Computed values

PBEsol predicts that Sc2Y2AlN5 (space group R3m) (at 15 GPa) has a lattice constant a of 3.159 Å, a lattice constant c of 38.45 Å, a density of 5.468 g/cm³, a mean distance to the nearest neighbour of 2.201 Å, a shortest distance from Sc to its first shell of neighbours of 2.202 Å and a longest distance from Sc to its first shell of neighbours of 2.216 Å.
SevenNet-l3i5 (machine-learned potential) gives RuCo₂Ni₂Si₁₀ (space group R3̄m, rhombohedral) ((0001)-plane biaxial strain: -1%) a volume of 13.3 Å³ per atom.
PET-OMat-S (machine-learned potential) gives antiperovskite Mn4N (space group Pm-3m) a volume of 10.5 Å³ per atom. Measurements on it find a volume of 11.57 Å³/atom (diffraction).
PBE+D3(BJ) predicts that ordered Cd₀.₅Hg₀.₅Se (space group R3m, rhombohedral) ((0001)-plane biaxial strain: -1%) has a volume of 28.8 Å³ per atom.
revTPSS predicts that rutile vanadium dioxide ((001)-plane biaxial strain: +1.2%) has a calculated band gap of 0.00 eV. Experiment gives unstrained VO2 (monoclinic M1, P21/c) a band gap of 0.6 eV.
MACE-MPA-0 (machine-learned potential) gives TiWO₅ (space group Amm2, orthorhombic) (under uniaxial strain of -0.8% in the [010] direction) an energy relative to the unstrained cell of 0.735 meV/atom and a uniaxial stress, positive in tension of -2.176 GPa.
PBEsol predicts that Si₂GeO₆ (space group C2, monoclinic) ((010)-plane biaxial strain: +1.6%) has a calculated band gap of 4.42 eV.
PBEsol gives TaTiRu₃Co₃ (space group P4mm, tetragonal) ((001)-plane biaxial strain: -3%) a density of states within about 0.2 eV of the Fermi level of 1.141 states/eV per atom, an energy relative to the unstrained cell of 27.07 meV/atom and a mean in-plane stress, positive in tension of -11.59 GPa.
PBE predicts that KLiTa₂O₆ (space group R3, rhombohedral) (remark: doubtful: it includes the strain energy of another functional's geometry) has a formation energy of -2.61 eV per atom.
rev-vdW-DF2 predicts that InGa2BN4 (space group P3m1) has an electron effective mass of 0.18 electron masses.
WC predicts that ordered Ga₀.₅Al₀.₅N (space group Pmn2₁, orthorhombic) (under uniaxial strain of +2.4% in the [100] direction) has a hole mass (harmonic mean over directions) of 0.561 m_e.
PBE predicts that hcp cobalt (space group P6₃/mmc, hexagonal) has a volume of 10.9 Å³ per atom. Experimentally, it has a volume of 11.07 Å³/atom (diffraction).
PBEsol predicts that MgFeCr₄O₈ (space group Imm2, orthorhombic) (+1.5% uniaxial deformation along [100], cell otherwise fixed) (remark: doubtful) has a density of states within about 0.4 eV of the Fermi level of 0.234 states/eV per atom and a spin polarisation near the Fermi level of -97.39 %.
PBE+D3 gives ordered In₀.₅Ga₀.₅Te (space group P6̄m2, hexagonal) a formation energy of -0.35 eV per atom.
PBEsol gives H₂NbBiO₆ (space group R3̄, rhombohedral) (remark: doubtful: it includes the strain energy of another functional's geometry) a formation energy of -1.38 eV per atom.
WC gives LaFeAl₂O₆ (space group I4̄2m, tetragonal) (remark: not the ground state) an electron effective mass of 2.03 electron masses.
rev-vdW-DF2 predicts that CoNiI4 (space group C2/m) (+3% biaxial strain in the (100) plane, other dimensions held) has a magnetic moment of 0.49 μB per atom.
r²SCAN+rVV10 predicts that SnGe4S2Se3 (space group R3m) (+2% biaxial strain in the (10-10) plane) has a volume of 23.3 Å³ per atom.
PBE0@PBE gives ZnSnO₃ (zinc metastannate) (space group R32, rhombohedral) (under an applied pressure of 10 GPa) a calculated band gap of 4.06 eV. When ZnSnO3 (R-3) at ambient pressure is measured, the optical gap is 3.7 eV (at an unstated temperature, by optical absorption).
PET-MAD-S 1.6 (machine-learned potential) gives ordered GaSb₀.₂₅As₀.₇₅ (space group P3m1, trigonal) a volume of 24.3 Å³ per atom.
optB86b-vdW gives calcite-type vanadium borate (space group R3̄c, rhombohedral) ((0001)-layered antiferromagnetic order) a largest spin moment on one atom of 1.775 μB.
GFN1-xTB (tight binding) predicts that a two-dimensional crystal of ordered WSe₁.₅S₀.₅ (in-plane strain: +1%, biaxial) has a lowest optical phonon at the zone centre (negative if imaginary) of 88.08 cm⁻¹.
PBEsol predicts that SrMn₂BiO₆ (space group I4mm, tetragonal) (under uniaxial strain of -1.2% in the [100] direction) has a calculated band gap of 0.00 eV.
PBEsol gives beta-tin nitride a bulk modulus of 114 GPa. Experiment gives Sn3N4 (γ, spinel, Fd-3m) a bulk modulus of 149 GPa (equation of state).
r2SCAN gives TiCo₂Bi (space group Fm3̄m, cubic) (remark: without LO-TO splitting) a highest zone-center phonon of 191 cm⁻¹.
GW (G₀W₀@PBEsol) gives SnSiO4 (space group Cmmm) (on the lattice of TiSiO4) a calculated smallest direct gap of 5.022 eV.
PBEsol gives CdZnSeTe (space group R3m) (+1% uniaxial strain along [1-100]) a volume of 28.2 Å³ per atom.
mBJ predicts that Y₃Si₆N₁₁ (space group P4bm, tetragonal) (under uniaxial strain of +1% in the [001] direction) (remark: doubtful) has an electron effective mass of 1.01 electron masses.
PBEsol gives Li₂TaNbO₆ (space group R3̄, rhombohedral) ((0001)-plane biaxial strain: +4.5%, cell clamped out of plane) a hole mass (harmonic mean over directions) of 2.345 m_e, an energy relative to the unstrained cell of 35.83 meV/atom and a mean in-plane stress, positive in tension of 10.99 GPa.
PBEsol predicts that Al₂TaVO₈ (space group Cm, monoclinic) (remark: doubtful) has an electron effective mass of 3.25 electron masses.
PBE predicts that Pb₃Se₂Te (space group Immm, orthorhombic) (under uniaxial strain of -2.4% in the [010] direction) has a longest distance from Pb to its first shell of neighbours of 3.267 Å and a mean transverse strain of 0.193 %.
PBE predicts that ilmenite cobalt(II) titanate has a volume of 10.4 Å³ per atom. Measurements on it find a volume of 10.31 Å³/atom (diffraction).